First-principles data

At the DFT-LDA level, LiPbPdY (space group F-43m) shows a volume of 18.5 Å3/atom.

At the DFT (PBEsol) level, AlMgSc2 (space group Fm-3m) shows a volume of 20.2 Å3/atom.

When unstrained NZr (Fm-3m) is measured, the volume is 11.99 Å³/atom (diffraction). According to vdW-DF3-opt1, rock-salt NZr (-1.5% [111] uniaxial strain) has a volume of 11.8 Å3/atom.

According to SevenNet-0 (machine-learned potential), Ag4PdRh (space group Pmmm) has a volume of 16.9 Å3/atom.

At the PET-OMat-S+D3(BJ) (machine-learned potential) level, AuAsSe4 (space group P-1) shows a volume of 27.0 Å3/atom.

According to DFT-LDA, GeMgP2 (space group I-42d) has a volume of 21.4 Å3/atom.

According to MACE-MPA-0 (machine-learned potential), CaPt5 (space group P6/mmm) has a volume of 18.6 Å3/atom.

At the PET-MAD-S 1.6 (machine-learned potential) level, Ba4PoTe3 (space group Pm-3m) (+2.4% (001) biaxial strain) shows a volume of 46.0 Å3/atom.

At the DFT (r2SCAN) level, CsO3RbSn2 (space group R-3m) shows a volume of 25.1 Å3/atom.

According to PET-OMat-S+D3(BJ) (machine-learned potential), AlGaN2 (space group P3m1) (4 + 4 superlattice) has a volume of 11.0 Å3/atom.

According to PET-OMAD-S+D3(BJ) (machine-learned potential), CsNaK4I6 (space group C2/m) has a volume of 39.9 Å3/atom.

At the PET-OMAD-S (machine-learned potential) level, NOSb (space group I212121) shows a volume of 20.1 Å3/atom.

At the PET-OMat-S (machine-learned potential) level, CSi3 (space group P2/m) shows a volume of 15.2 Å3/atom.

According to r2SCAN+rVV10, BrHPbSe (space group C2/m) has a volume of 25.4 Å3/atom.

At the HSE06+D3(BJ) level, InS3Sn (space group P-31m) shows a volume of 23.3 Å3/atom.

At the hybrid DFT (HSE06) level, Ta2Al (space group Cmcm) shows a volume of 17.2 Å3/atom.